Co8O2(TeO6)(AsO4)2 (Cmce): theory against experiment

Volume. Calculations give 11.27 Å³/atom with r2SCAN+U. In the lab it is 11.23 Å³/atom (diffraction).